Simulation summary

PBE predicts that TiTaGe2 (space group R-3m) has a formation energy of -0.2 eV per atom.
LDA gives Ti2NbCN2 (space group I4mm) (remark: doubtful: it includes the strain energy of another functional's geometry) a formation energy of -1.6 eV per atom.
PBEsol predicts that AlB2N2P (space group P3m1) has a formation energy of -0.7 eV per atom.
PBE predicts that TiGa3 (space group No. 123) has a formation energy of -0.2 eV per atom.
PET-OMAD-S (machine-learned potential) predicts that InGa3P4 (space group No. 115) has a formation energy of -0.3 eV per atom.
PBE predicts that HfZr2C2N (space group P3m1) (remark: doubtful: it includes the strain energy of another functional's geometry) has a formation energy of -1.3 eV per atom.
PET-MAD-S 1.6 (machine-learned potential) predicts that Hf2TiSi3 (space group No. 164) has a formation energy of -0.6 eV per atom.
r2SCAN predicts that Sr3Al2Si2 (space group No. 71) has a formation energy of -0.5 eV per atom.
SevenNet-l3i5 (machine-learned potential) gives Hf2TaC2N (space group P-3m1) a formation energy of -1.2 eV per atom.
PBE predicts that Ga2BP3 (space group No. 156) has a formation energy of -0.2 eV per atom.
PBE predicts that MoTiN2 (space group No. 187) (remark: doubtful: it includes the strain energy of another functional's geometry) has a formation energy of -1.0 eV per atom.
AM05 gives Heusler NbRu2Al a formation energy of -0.6 eV per atom.
Measurements on TaAl3 (I4/mmm) find a formation enthalpy of -95.3 kJ/mol (298 K, Knudsen effusion mass spectrometry). LDA gives D022 tantalum trialuminide a formation energy of -0.3 eV per atom.
PBEsol predicts that Ba2Mg4BiAs3 (space group Cm) has a formation energy of -0.9 eV per atom.
Measurements on PtAs2 (Pa-3) find a formation enthalpy of -175.7 kJ/mol, or -0.6071 eV/atom (powder, 298 K, torsion effusion decomposition pressures). PBEsol predicts that pyrite-type platinum diarsenide has a formation energy of -0.5 eV per atom.
PET-OMat-S (machine-learned potential) gives NbAlN2 (space group No. 156) a formation energy of -0.9 eV per atom.
PET-OMat-S (machine-learned potential) gives GaAlP2 (space group No. 156) a formation energy of -0.5 eV per atom.
As measured, AgBiS2 (phase not stated) has a formation enthalpy of -118.6 kJ/mol (298 K, EMF). LDA predicts that silver bismuth sulfide (space group No. 166) (remark: doubtful: it includes the strain energy of another functional's geometry) has a formation energy of -0.3 eV per atom.
PET-MAD-S 1.6 (machine-learned potential) predicts that Zr2MoN (space group No. 194) has a formation energy of -0.8 eV per atom.
PBE gives Pt2Ga3 (space group No. 164) a formation energy of -0.6 eV per atom.
Experiment gives PtS (P42/mmc) a formation enthalpy of -83.1 kJ/mol (cooperite (B17), 298 K). PBE gives platinum(II) sulfide (space group No. 131) (remark: doubtful: it includes the strain energy of another functional's geometry) a formation energy of -0.4 eV per atom.
In the lab, SbIn (F-43m) shows a formation enthalpy of -30.5 kJ/mol. PBE gives CsCl-type SbIn (space group No. 221) a formation energy of 0.1 eV per atom.
PBEsol gives NbAl2Ir (space group No. 123) a formation energy of -0.5 eV per atom.
PBE predicts that Li2AlZn (space group F-43m) (1 + 1 superlattice) has a formation energy of -0.2 eV per atom.
PBEsol predicts that Nb4Fe4SbAs3 (space group No. 215) has a formation energy of -0.5 eV per atom.
PBE predicts that Pt2CuAl (space group No. 156) has a formation energy of -0.3 eV per atom.
LDA predicts that MgZnSe2 (space group No. 160) has a formation energy of -0.9 eV per atom.
As measured, ZrN (Fm-3m) has a formation enthalpy of -87 kcal/mol, or -1.89 eV/atom (298 K). RPBE predicts that rock-salt ZrN (space group Fm-3m) has a formation energy of -1.6 eV per atom.
SevenNet-l3i5 (machine-learned potential) gives Hf2ZrTaN4 (space group No. 119) a formation energy of -1.6 eV per atom.
PBEsol predicts that TiMoC (space group No. 160) has a formation energy of -0.5 eV per atom.
PBEsol predicts that IrHg2 (space group No. 123) has a formation energy of 0.2 eV per atom.
PW91 gives Heusler ZrCu2Al (space group Fm-3m) a formation energy of -0.4 eV per atom.